Computed values

Formula, Space group, System, Functional, Remark, Result, measured
HfO8Si2Zr, I-4m2, "aluminum-for-silicon substitution (Al_Si) (site 1 of 2), substitution level 1/6", PBE, -, lattice constant a 6.669 Å; lattice constant c 6.076 Å; mean distance from the doped site to its 4 nearest neighbours 1.745 Å; change in volume per atom 1.210 %, -
niobium diselenide, P63/mmc, "sheet, 2L", PBE+D3(BJ), -, cleavage energy 0.6 J/m², -
AsPSi2, Cm, "sheet, 2L", PBE+D4, -, computed smallest direct gap 1.150 eV, -
ScHf2C3, P-3m1, "neutral Sc vacancy, 24-atom cell", PBE, -, density of states within about 0.4 eV of the Fermi level 0.410 states/eV per atom, -
MoSe3TeW, -, sheet, PBE, -, electron affinity 3.6 eV, -
GeHfN4Si, P21/m, -, PBEsol, -, hole mass (harmonic mean over directions) 1.574 m_e, -
SSeW, Imm2, "sheet, number of layers: 1", PBE+D3(BJ), -, hole mass (harmonic mean over directions) 0.442 m_e, -
C15 HfCo2, Fd-3m, "neutral Co vacancy, 24-atom cell", PBE, -, mean outward shift of the defect site's first shell of neighbours -0.034 Å; largest shift of a host atom 0.034 Å, -
Ta2WSi6, -, "(001) film, about 13 Å thick ({0001} on the underlying hexagonal axes)", PBE, -, density of states within about 0.2 eV of the Fermi level 0.580 states/eV per atom, -
AlGaInP3, P3m1, -, PBEsol, -, formation energy -0.4 eV per atom, -
famatinite-type AsCu3Se4, -, "germanium-for-arsenic substitution (Ge_As), substitution level 1/4", r2SCAN, -, density of states within about 0.4 eV of the Fermi level 0.343 states/eV per atom, -
SrCu2Ge2, I4/mmm, -, PBE+D3(BJ), -, density of states within about 0.2 eV of the Fermi level 0.313 states/eV per atom, -
gallium(III) selenide, -, "(010) film, t ≈ 12 Å, outermost Se atoms replaced with Te", PBE, -, mean distance to the nearest neighbour 2.423 Å; height between the outermost atoms 10.91 Å; distance from a replaced site to the nearest atom of the rest of the film 2.532 Å, -
GeSi7, Pm, "phosphorus-for-silicon substitution (P_Si) (site 1 of 7), substitution level 1/28", LAK, -, computed widest gap near the Fermi level 0.780 eV; computed gap between filled and empty levels 0.000 eV, -
SSb2SeTe, Pm, "sheet, 3L", PBE+D3(BJ), -, mean distance to the nearest neighbour 2.761 Å; height between the outermost atoms 26.42 Å; mean spacing of the layers 9.573 Å, -
MoN2Ti, Pmm2, "neutral molybdenum antisite on the titanium site (Mo_Ti), vs. pure elements, 32 atoms/cell", TPSS, doubtful: it includes the strain energy of another functional's geometry, formation energy 2.6 eV, -
CdHgS2Se2Zn2, Pm, "indium-for-mercury substitution (In_Hg), substitution level 1/4", PBEsol, -, computed widest gap near the Fermi level 0.406 eV; computed gap between filled and empty levels 0.000 eV, -
bcc iron(001), Im-3m, 9.9 Å thin film, r2SCAN, -, density of states within about 0.2 eV of the Fermi level 0.678 states/eV per atom; spin polarisation near the Fermi level -56.07 %; largest spin moment on one atom 3.160 μB, -
Cd2SeS, Pmn21, "(100) surface, 8.6 Å film", HSE06@PBE, -, electron affinity 4.1 eV, -
WC-type MoN, P-6m2, "(11-20) surface, 7.1 Å film", SevenNet-l3i5 (machine-learned potential), -, surface energy 1.7 J/m², -
BiSbSe2Te, R3m, "sheet, 2L", PBEsol+D3, -, computed band gap 0.5 eV, "bulk BiSbSe2Te (tetradymite solid solution, R-3m): band gap = 0.3 eV (77 K, scanning tunneling spectroscopy)"
Cd4TeSe3, P-43m, "neutral Te vacancy, 32-atom cell", PBEsol, -, computed widest gap near the Fermi level 1.135 eV; computed gap between filled and empty levels 1.135 eV, -
CoFeTe2(100), Imm2, 9.8 Å thin film, PBEsol, -, surface energy 0.8 J/m², -
Ti2CN, Cmmm, "(010) surface, 17.0 Å film", LDA, -, work function 3.9 eV, -
Mn2GaAlSn2, P4mm, "neutral Ga vacancy, 24-atom cell, from the pure elements", SevenNet-l3i5 (machine-learned potential), -, formation energy 1.0 eV, -
In3AlGa2S3Se3, Cm, -, PBE0@PBE, -, computed smallest direct gap 2.252 eV, -
NbSe4W, P-3m1, "bismuth-for-niobium substitution (Bi_Nb), with 25% bismuth", rev-vdW-DF2, -, density of states within about 0.4 eV of the Fermi level 0.409 states/eV per atom, -
GeSn(001), Pmma, H-capped slab of thickness 12.3 Å, PBE, -, work function 4.5 eV, -
AsGa5InP5, P3m1, "titanium-for-gallium substitution (Ti_Ga) (site 4 of 5), with 5% titanium", PBE, -, net spin moment of the cell 1 μB; largest spin moment on one atom 0.642 μB, -
AlInO6Y2, R3, -, PBE, doubtful: it includes the strain energy of another functional's geometry, formation energy -2.8 eV per atom, -
Ga2InN3, P3m1, "Hg substituting for In, 1 in 4", MACE-MPA-0 (machine-learned potential), -, substitution energy 3.0 eV, -
MoNa4O8W, F-43m, -, optB88-vdW, -, hole mass (harmonic mean over directions) 4.243 m_e, -